DFT results

According to r2SCAN, skutterudite iridium triarsenide has an aggregate shear modulus of 96.9 GPa, an aggregate Young's modulus of 237 GPa, an isotropic Poisson's ratio of 0.225, a c12 of 73.2 GPa, a c13 of 73.2 GPa and a c44 of 91.4 GPa.

According to vdW-DF2, clausthalite (lead monoselenide) has an aggregate shear modulus of 23.8 GPa, an aggregate Young's modulus of 59.7 GPa, an isotropic Poisson's ratio of 0.253, a c11 of 96.1 GPa, a c12 of 12.4 GPa and a c13 of 12.4 GPa. Measurements on it find a shear modulus of 26.2 GPa (isotropic average of measured elastic constants), a Young's modulus of 64.3 GPa (polycrystal, PECS sintered, resonant ultrasound spectroscopy), a Poisson's ratio of 0.28, a C11 of 123.7 GPa (rock salt, 298 K) and a C12 of 19.3 GPa (300 K).

According to PBE+D3, CoS2 [Pa-3] has an aggregate shear modulus of 85.8 GPa, an aggregate Young's modulus of 209 GPa, an isotropic Poisson's ratio of 0.218, a c11 of 248 GPa, a c12 of 61.8 GPa and a c13 of 61.8 GPa.

According to r2SCAN0, α-hexaboron monoxide has an aggregate shear modulus of 230 GPa, an aggregate Young's modulus of 526 GPa, an isotropic Poisson's ratio of 0.145, a c11 of 645 GPa, a c12 of 133 GPa and a c13 of 48.7 GPa. Experiment gives B6O (R-3m) a shear modulus of 203 GPa (ceramic, 298 K, with <1% boron, extrapolated to zero porosity) and a Young's modulus of 484 GPa (polycrystal, 99% dense, pulse-echo ultrasound).

According to BLYP, europium iron garnet (EuIG) has an aggregate shear modulus of 57.0 GPa, an aggregate Young's modulus of 148 GPa, an isotropic Poisson's ratio of 0.297, a c11 of 198 GPa, a c12 of 83.4 GPa and a c13 of 83.4 GPa. In the lab, Eu3Fe5O12 (Ia-3d) shows a shear modulus of 74.5 GPa (garnet, 298 K, Hill average of single-crystal stiffnesses), a Young's modulus of 192.6 GPa (garnet, 298 K, Hill average of single-crystal stiffnesses), a Poisson's ratio of 0.293 (garnet, 298 K, Hill average of single-crystal stiffnesses), a C11 of 251 GPa (ultrasonic velocities) and a C12 of 107 GPa (garnet, single crystal, 300 K).

At the optB88-vdW level, hexagonal close-packed zinc metal shows an aggregate shear modulus of 34.0 GPa, an aggregate Young's modulus of 85.7 GPa, an isotropic Poisson's ratio of 0.259, a c11 of 175 GPa, a c12 of 50.7 GPa and a c13 of 35.7 GPa. When Zn (P63/mmc) is measured, the shear modulus is 38 GPa (polycrystal, cast block, average over directions, torsion), the Young's modulus is 97 GPa (hcp, commercial purity), the Poisson's ratio is 0.25 (hcp), the C11 is 164 GPa (hexagonal, single crystal), the C12 is 36.4 GPa (single crystal, 300 K) and the C13 is 53 GPa (single crystal, 300 K).

At the OFR2 level, aluminium antimonide (AlSb) shows an aggregate shear modulus of 30.9 GPa, an aggregate Young's modulus of 78.4 GPa, an isotropic Poisson's ratio of 0.269, a c11 of 85.2 GPa, a c12 of 42.2 GPa and a c13 of 42.2 GPa. Experimentally, AlSb (F-43m) has a shear modulus of 31.1 GPa (zincblende, isotropic polycrystal average), a Young's modulus of 79.4 GPa (zincblende, isotropic polycrystal average), a Poisson's ratio of 0.26 (polycrystal, 298 K), a C11 of 87.69 GPa (zinc blende, 300 K) and a C12 of 44.2 GPa (ZnS type, single crystal, adiabatic).

At the HSEsol level, Ti2GeC MAX phase [P6_3/mmc, No. 194] shows an aggregate shear modulus of 126 GPa, an aggregate Young's modulus of 308 GPa, an isotropic Poisson's ratio of 0.219, a c11 of 336 GPa, a c12 of 94.0 GPa and a c13 of 113 GPa.

At the HSE06 level, titanium carbosilicide (Ti3SiC2) [P6_3/mmc, No. 194] shows an aggregate shear modulus of 159 GPa, an aggregate Young's modulus of 379 GPa, an isotropic Poisson's ratio of 0.192, a c11 of 409 GPa, a c12 of 98.5 GPa and a c13 of 108 GPa. In experiments on it, the shear modulus is 139 GPa, the Young's modulus is 339 GPa and the Poisson's ratio is 0.2 (polycrystal).

According to r2SCAN0, SmAlO3 [Pnma] has an aggregate shear modulus of 133 GPa, an aggregate Young's modulus of 329 GPa, an isotropic Poisson's ratio of 0.239, a c11 of 333 GPa, a c12 of 112 GPa and a c13 of 119 GPa. As measured, it has a shear modulus of 123 GPa (perovskite, isotropic aggregate).

According to r2SCAN+U, O'3-sodium nickel dioxide [C2/m, No. 12] has an aggregate shear modulus of 80.6 GPa, an aggregate Young's modulus of 199 GPa, an isotropic Poisson's ratio of 0.237, a c11 of 215 GPa, a c12 of 74.7 GPa and a c13 of 59.9 GPa.

According to r2SCAN, elemental rhodium (Rh) has an aggregate shear modulus of 162 GPa, an aggregate Young's modulus of 409 GPa, an isotropic Poisson's ratio of 0.260, a c11 of 447 GPa, a c12 of 202 GPa and a c13 of 202 GPa. As measured, it has a shear modulus of 153 GPa, a Young's modulus of 386 GPa (293 K, 99% purity), a Poisson's ratio of 0.26 (fcc, 298 K, annealed), a C11 of 413 GPa (single crystal) and a C12 of 194 GPa (single crystal).

At the revTPSS level, MAX-phase Ti2AlN shows an aggregate shear modulus of 126 GPa, an aggregate Young's modulus of 302 GPa, an isotropic Poisson's ratio of 0.196, a c11 of 330 GPa, a c12 of 72.8 GPa and a c13 of 95.6 GPa. As measured, it has a shear modulus of 124 GPa (MAX phase, hexagonal), a Young's modulus of 235 GPa (ceramic, approximate, 96 wt% pure, hot-pressed at 1300 C, ultrasonic) and a Poisson's ratio of 0.18 (MAX phase, hexagonal).

At the optB88-vdW level, sillenite-type Bi12TiO20 shows an aggregate shear modulus of 32.1 GPa, an aggregate Young's modulus of 81.6 GPa, an isotropic Poisson's ratio of 0.271, a c11 of 122 GPa, a c12 of 28.0 GPa and a c13 of 28.0 GPa. In experiments on it, the C11 is 125 GPa (295 K) and the C12 is 26 GPa (295 K, piezoelectric resonance).

According to r2SCAN0, indium monoantimonide (InSb) has an aggregate shear modulus of 26.0 GPa, an aggregate Young's modulus of 66.4 GPa, an isotropic Poisson's ratio of 0.277, a c11 of 73.2 GPa, a c12 of 37.7 GPa and a c13 of 37.7 GPa. In experiments on InSb (F-43m), the shear modulus is 23 GPa (isotropic average), the Young's modulus is 61.9 GPa (zincblende, isotropic polycrystal average), the Poisson's ratio is 0.27 (sphalerite), the C11 is 67.2 GPa (ZnS type, single crystal, adiabatic) and the C12 is 36.7 GPa (zincblende, 298 K).

According to revPBE, cadmium(II) telluride (CdTe) has an aggregate shear modulus of 13.1 GPa, an aggregate Young's modulus of 34.4 GPa, an isotropic Poisson's ratio of 0.318, a c11 of 42.3 GPa, a c12 of 26.0 GPa and a c13 of 26.0 GPa. In the lab, CdTe (F-43m) shows a shear modulus of 14.2 GPa, a Young's modulus of 38.1 GPa (literature aggregate value), a Poisson's ratio of 0.4, a C11 of 52.5 GPa and a C12 of 37.4 GPa (293 K).

According to PBE+D3, rock-salt strontium monoselenide [Fm-3m, No. 225] has an aggregate shear modulus of 29.3 GPa, an aggregate Young's modulus of 72.2 GPa, an isotropic Poisson's ratio of 0.232, a c11 of 108 GPa, a c12 of 13.3 GPa and a c13 of 13.3 GPa.

According to PBEsol, hcp hafnium metal [P6_3/mmc, No. 194] has an aggregate shear modulus of 56.4 GPa, an aggregate Young's modulus of 145 GPa, an isotropic Poisson's ratio of 0.287, a c11 of 188 GPa, a c12 of 73.6 GPa and a c13 of 73.3 GPa. When it is measured, the shear modulus is 55.8 GPa (hcp), the Young's modulus is 137 GPa (A3), the Poisson's ratio is 0.289 (hcp), the C11 is 188.1 GPa (hexagonal, single crystal, 298 K), the C12 is 77.2 GPa (single crystal, 300 K) and the C13 is 66.1 GPa (hcp, single crystal, 298 K, contains 4.1 mass% Zr).

At the vdW-DF-cx level, Y3Ga5O12 [Ia-3d] shows an aggregate shear modulus of 83.8 GPa, an aggregate Young's modulus of 216 GPa, an isotropic Poisson's ratio of 0.286, a c11 of 273 GPa, a c12 of 116 GPa and a c13 of 116 GPa. Measurements on Y3Ga5O12 (Ia-3d) find a shear modulus of 92 GPa (garnet, single crystal, average from measured elastic constants, Brillouin scattering), a Young's modulus of 235 GPa (garnet, single crystal, average from measured elastic constants, Brillouin scattering), a Poisson's ratio of 0.28 (garnet, single crystal, average from measured elastic constants, Brillouin scattering), a C11 of 287 GPa (single crystal) and a C12 of 116 GPa (single crystal).

According to r2SCANh, orthorhombic yttrium monoaluminate has an aggregate shear modulus of 129 GPa, an aggregate Young's modulus of 322 GPa, an isotropic Poisson's ratio of 0.250, a c11 of 324 GPa, a c12 of 140 GPa and a c13 of 134 GPa.

According to HSE06, cubic ferrous disulfide has an aggregate shear modulus of 139 GPa, an aggregate Young's modulus of 310 GPa, an isotropic Poisson's ratio of 0.111, a c11 of 368 GPa, a c12 of 15.0 GPa and a c13 of 15.0 GPa. When it is measured, the shear modulus is 132.5 GPa (pyrite), the Young's modulus is 286.8 GPa (pyrite, 298 K, average value), the Poisson's ratio is 0.16 (pyrite), the C11 is 379 GPa (single crystal, ultrasonic) and the C12 is 31 GPa (pyrite, single crystal, 298 K).

At the MS2 level, Ti2SnC MAX phase [P63/mmc] shows an aggregate shear modulus of 100 GPa, an aggregate Young's modulus of 245 GPa, an isotropic Poisson's ratio of 0.225, a c11 of 281 GPa, a c12 of 86.4 GPa and a c13 of 80.7 GPa. In experiments on it, the shear modulus is 83.9 GPa, the Young's modulus is 207.4 GPa and the Poisson's ratio is 0.24.

At the optB86b-vdW level, Ni3Sn4 [C2/m, No. 12] shows an aggregate shear modulus of 50.4 GPa, an aggregate Young's modulus of 131 GPa, an isotropic Poisson's ratio of 0.295, a c11 of 187 GPa, a c12 of 70.0 GPa and a c13 of 65.1 GPa. Experiment gives it a shear modulus of 50 GPa (293 K, from Young's modulus and Poisson's ratio measured in compression), a Young's modulus of 133.3 GPa (293 K, static compression test) and a Poisson's ratio of 0.33 (monoclinic).

At the r2SCAN+D4 level, PtAs2 [Pa-3] shows an aggregate shear modulus of 101 GPa, an aggregate Young's modulus of 250 GPa, an isotropic Poisson's ratio of 0.235, a c11 of 341 GPa, a c12 of 65.8 GPa and a c13 of 65.8 GPa.

According to PBE, portlandite (calcium dihydroxide) has an aggregate shear modulus of 17.5 GPa, an aggregate Young's modulus of 43.4 GPa, an isotropic Poisson's ratio of 0.238, a c11 of 96.7 GPa, a c12 of 29.2 GPa and a c13 of 5.4 GPa. Measurements on it find a shear modulus of 21.2 GPa (single crystal, Brillouin scattering), a Young's modulus of 51.4 GPa (single crystal, Brillouin scattering), a Poisson's ratio of 0.305, a C11 of 102 GPa (single crystal, Brillouin scattering), a C12 of 32 GPa (portlandite, single crystal, Brillouin spectroscopy) and a C13 of 8.9 GPa (single crystal, Brillouin scattering).

At the vdW-DF2 level, cubic cadmium difluoride shows an aggregate shear modulus of 26.4 GPa, an aggregate Young's modulus of 72.4 GPa, an isotropic Poisson's ratio of 0.368, a c11 of 157 GPa, a c12 of 58.8 GPa and a c13 of 58.8 GPa. As measured, it has a shear modulus of 33 GPa, a Poisson's ratio of 0.36 (fluorite, 295 K, Hill average of single-crystal constants, ultrasonic pulse), a C11 of 182.7 GPa and a C12 of 66.74 GPa.

At the vdW-DF-cx level, elemental potassium (K) [Im-3m, No. 229] shows an aggregate shear modulus of 1.28 GPa, an aggregate Young's modulus of 3.40 GPa, an isotropic Poisson's ratio of 0.327, a c11 of 3.8 GPa, a c12 of 3.0 GPa and a c13 of 3.0 GPa. Measurements on it find a shear modulus of 1.3 GPa (bcc), a Young's modulus of 3.6 GPa (bcc), a Poisson's ratio of 0.35 (bcc), a C11 of 3.69 GPa (single crystal, 298 K) and a C12 of 3.2 GPa (single crystal).

According to revPBE+D3, kosmochlor (NaCrSi2O6) has an aggregate shear modulus of 73.0 GPa, an aggregate Young's modulus of 182 GPa, an isotropic Poisson's ratio of 0.247, a c11 of 225 GPa, a c12 of 86.9 GPa and a c13 of 56.6 GPa.

According to revTPSS, BIBO (BIBO) has an aggregate shear modulus of 25.3 GPa, an aggregate Young's modulus of 64.1 GPa, an isotropic Poisson's ratio of 0.267, a c11 of 180 GPa, a c12 of 64.2 GPa and a c13 of 60.7 GPa.

According to revPBE+D3, brucite (MDH) has an aggregate shear modulus of 45.5 GPa, an aggregate Young's modulus of 108 GPa, an isotropic Poisson's ratio of 0.190, a c11 of 163 GPa, a c12 of 44.1 GPa and a c13 of 15.3 GPa. In the lab, Mg(OH)2 (P-3m1) shows a shear modulus of 33.4 GPa (Brillouin elastic constants), a C11 of 156.7 GPa (brucite, trigonal, single crystal, 300 K, Brillouin scattering), a C12 of 44.4 GPa (brucite (CdI2-type, trigonal), single crystal, 300 K, Brillouin spectroscopy) and a C13 of 12 GPa (brucite, trigonal, single crystal, 300 K, Brillouin scattering).

At the vdW-DF3-opt2 level, ZrSiO4 [I41/amd] shows an aggregate shear modulus of 102 GPa, an aggregate Young's modulus of 264 GPa, an isotropic Poisson's ratio of 0.298, a c11 of 405 GPa, a c12 of 65.3 GPa and a c13 of 146 GPa. Experiment gives it a shear modulus of 109 GPa (zircon, single crystal, 298 K, isotropic average, nonmetamict), a Young's modulus of 195 GPa (zircon, 298 K), a Poisson's ratio of 0.25 (zircon, 298 K), a C11 of 423 GPa (zircon), a C12 of 70.3 GPa (zircon, single crystal, nonmetamict) and a C13 of 154.2 GPa (zircon, single crystal, set ii of three).

At the r2SCAN level, gallium monophosphide (GaP) shows an aggregate shear modulus of 57.8 GPa, an isotropic Poisson's ratio of 0.228, a c11 of 141 GPa, a c12 of 60.0 GPa, a c13 of 60.0 GPa and a c33 of 141 GPa. When GaP (F-43m) is measured, the shear modulus is 56 GPa (polycrystal, 298 K), the Poisson's ratio is 0.31 (single crystal), the C11 is 143.9 GPa (zinc blende) and the C12 is 63 GPa (zincblende).